Calculated properties

ZnGa4N5 (I-4) | r2SCAN | mean atomic volume: 11.5 A^3/atom
V$_{2}$O$_{5}$ (vanadium(V) oxide) (No. 85) | r2SCAN+rVV10 | mean atomic volume: 12.1 A^3/atom [measured: V2O5 (Pmmn): volume = 12.91 Å³/atom (diffraction)]
TiRuIr$_{6}$ (No. 225) | r2SCAN | mean atomic volume: 14.1 A^3/atom
TiNb$_{2}$O (No. 5) | r2SCAN+rVV10 | mean atomic volume: 14.2 A^3/atom
ordered Ga$_{0.5}$Al$_{1.5}$O$_{3}$ (No. 2) | r2SCAN | mean atomic volume: 9.6 A^3/atom
Al$_{2}$H (No. 136) | r2SCAN | mean atomic volume: 11.7 A^3/atom
Fe$_{2}$Ni (No. 139) | r2SCAN | mean atomic volume: 11.4 A^3/atom
LaNiO$_{3}$ (No. 167) | r2SCAN | mean atomic volume: 11.3 A^3/atom [measured: volume = 11.25 Å³/atom (diffraction)]
Cu$_{3}$GaTe$_{4}$ (No. 121) | r2SCAN+rVV10 | mean atomic volume: 25.6 A^3/atom
K$_{4}$Li$_{2}$WNiAs$_{4}$ (No. 23) | r2SCAN+rVV10 | mean atomic volume: 23.3 A^3/atom
Au$_{3}$Cd$_{2}$In (No. 13) | r2SCAN | mean atomic volume: 19.1 A^3/atom
VCr$_{3}$B$_{8}$ (No. 6) | PBEsol | mean atomic volume: 7.8 A^3/atom
LuZnF$_{5}$ (No. 15) | PBE0 | mean atomic volume: 19.2 A^3/atom
NaCoRh$_{2}$O$_{5}$ (No. 63) | r2SCAN+U | mean atomic volume: 10.6 A^3/atom
Li$_{3}$Mg$_{2}$Cu$_{3}$Ge$_{2}$Si (No. 44) | r2SCAN+rVV10 | mean atomic volume: 14.2 A^3/atom
InSiPS (No. 31) | r2SCAN+rVV10 | mean atomic volume: 23.5 A^3/atom
Hf$_{2}$Zr$_{2}$Ta$_{2}$O$_{13}$ (No. 12) | r2SCAN | mean atomic volume: 14.1 A^3/atom
LiBaAlSb$_{2}$ (No. 156) | r2SCAN | mean atomic volume: 30.2 A^3/atom
ordered TaNb$_{2}$Ga$_{0.5}$Al$_{1.5}$ (No. 38) | r2SCAN+rVV10 | mean atomic volume: 16.8 A^3/atom
γ-zinc orthophosphate | r2SCAN | mean atomic volume: 12.3 A^3/atom [measured: Zn3(PO4)2 (C2/c): volume = 12.80 Å³/atom (diffraction)]
LaTa$_{7}$O$_{19}$ (lanthanum heptatantalate) (No. 188) | r2SCAN | mean atomic volume: 12.5 A^3/atom
CuCdSi3Sb5 (P1) | r2SCAN+rVV10 | mean atomic volume: 27.6 A^3/atom
SiP$_{4}$ (No. 166) | r2SCAN | mean atomic volume: 14.9 A^3/atom
VZn5 (Cmmm) | r2SCAN | mean atomic volume: 14.1 A^3/atom
W$_{2}$Si$_{3}$As$_{3}$S$_{4}$ (No. 149) | r2SCAN+D4 | mean atomic volume: 21.3 A^3/atom
Cu$_{3}$VO$_{4}$ (copper(I) vanadate) (No. 5), NM calculation | r2SCAN+U | mean atomic volume: 11.7 A^3/atom
ZnGaON (No. 31), NM calculation | r2SCAN | mean atomic volume: 11.6 A^3/atom
SrScO(BO3) (Pnma) | HSE06 | mean atomic volume: 12.5 A^3/atom
Li$_{2}$ZnAl$_{2}$(CN$_{2}$)$_{5}$ (No. 21) | B3LYP | mean atomic volume: 13.2 A^3/atom
La$_{2}$AlI$_{2}$ (No. 164) | r2SCAN | mean atomic volume: 39.1 A^3/atom
Mg$_{3}$VS$_{4}$ (No. 139) | r2SCAN+rVV10 | mean atomic volume: 17.1 A^3/atom
NaMg$_{2}$Si$_{4}$As$_{7}$ (No. 4) | LDA | mean atomic volume: 22.8 A^3/atom